First-principles data

1. Pb3HfTi2O9 (space group #65): SevenNet-0 (machine-learned potential) min. optical phonon freq. at Γ (imag. as negative) -187.0 1/cm
2. In2Ga2As3Sb (space group #6), +3% (001) biaxial strain: PBEsol energy relative to the unstrained structure 16.20 meV atom⁻¹, average in-plane normal stress (+ tensile, − compressive) 3.090 GPa
3. LaPt2B (space group #180), +1.5% (0001) biaxial strain: PBE ε⊥ (normal to the (0001) plane) -2.106 %
4. Sr2MgReO6 (space group #225): MACE-MPA-0 (machine-learned potential) formation energy -2.61 eV per atom
5. delta-TaN (space group Fm-3m): PBE density 15.04 g/cm3, nearest-neighbor distance averaged over all atoms 2.208 Å, a 4.416 Å, mean bond length between the Ta site and its 6 nearest neighbours 2.208 Å [experiment: density 15.6 g/cm³ (δ, fcc), a = 4.344 Å (NaCl type)]
6. CdGa2S4 (space group #227): LDA mh* (harmonic average over directions) 0.674 m₀, isotropic shear modulus μ (Hill approximation) 28.64 GPa, modulus of elasticity (Hill average) 77.42 GPa, c11 102.7 GPa, c12 78.94 GPa [experiment: CdGa2S4 (I-4): hole mass 0.59 m_e (single crystal, 10 K, analysis of measured exciton spectra)]
7. CoBi2TiO6 (space group #15): PBE+U formation energy -2.11 eV per atom
8. AsNbO4 (space group Pna21), +2.4% uniaxial strain along [001]: PBE me* 2.48 m₀
9. MgTl2As2 (space group #166), lattice parameters set to MgAl2As2 values: PET-MAD-S 1.6 (machine-learned potential) min. optical phonon freq. at Γ (imag. as negative) 46.38 1/cm
10. WMo3S8 (space group Pmm2), +3% biaxial strain in the (010) plane: rev-vdW-DF2 calculated band-gap energy 0.46 eV
11. VNbSi2 (space group #47): MACE-MPA-0 (machine-learned potential) min. optical phonon freq. at Γ (imag. as negative) -144.6 1/cm
12. SiC (space group R-3m): PBEsol atomic volume 11.1 Å^3/atom [experiment: SiC (51-layer polytype, R3m): volume 10.34 Å³/atom (diffraction)]